When PbTiO3 (P4mm) is measured, the volume is 12.67 Å³/atom (158 K, diffraction). When PbTiO<sub>3</sub> (lead titanate) in #167 is calculated with r²SCAN, the volume per atom is 12 Å³/atom.
When inverse Heusler Mn<sub>2</sub>NiAl is calculated with r²SCAN, the volume per atom is 13 Å³/atom.
When YNiPt2 in P4/mmm is calculated with r²SCAN, the volume per atom is 16 Å³/atom.
When Ti4InAl in C2/m is calculated with r²SCAN, the volume per atom is 18 Å³/atom.
When Hf<sub>4</sub>AuZnC<sub>2</sub> in #187 is calculated with r²SCAN, the volume per atom is 16 Å³/atom.
Measurements on C19H18O (C2) find a volume of 9.56 Å³/atom (296 K, diffraction). We ran r2SCAN+rVV10 on C<sub>19</sub>H<sub>18</sub>O in #5 and found that its volume per atom is 9 Å³/atom.
We ran r²SCAN on Y<sub>4</sub>Cu<sub>2</sub>ZnAl in #166 and found that its volume per atom is 22 Å³/atom.
When C15H18FeLiN in P-1 is calculated with r2SCAN+rVV10, the volume per atom is 8 Å³/atom.
We ran r²SCAN on Ca<sub>2</sub>Pt<sub>5</sub>Cu<sub>2</sub>In in #127 and found that its volume per atom is 17 Å³/atom.
When La<sub>3</sub>RhAuO in #11 is calculated with r²SCAN, the volume per atom is 27 Å³/atom.
We ran r²SCAN on LaIr<sub>3</sub>Zn<sub>2</sub> in #191 and found that its volume per atom is 17 Å³/atom.
We ran r²SCAN on TiMnGaC in P-3m1 and found that its volume per atom is 13 Å³/atom.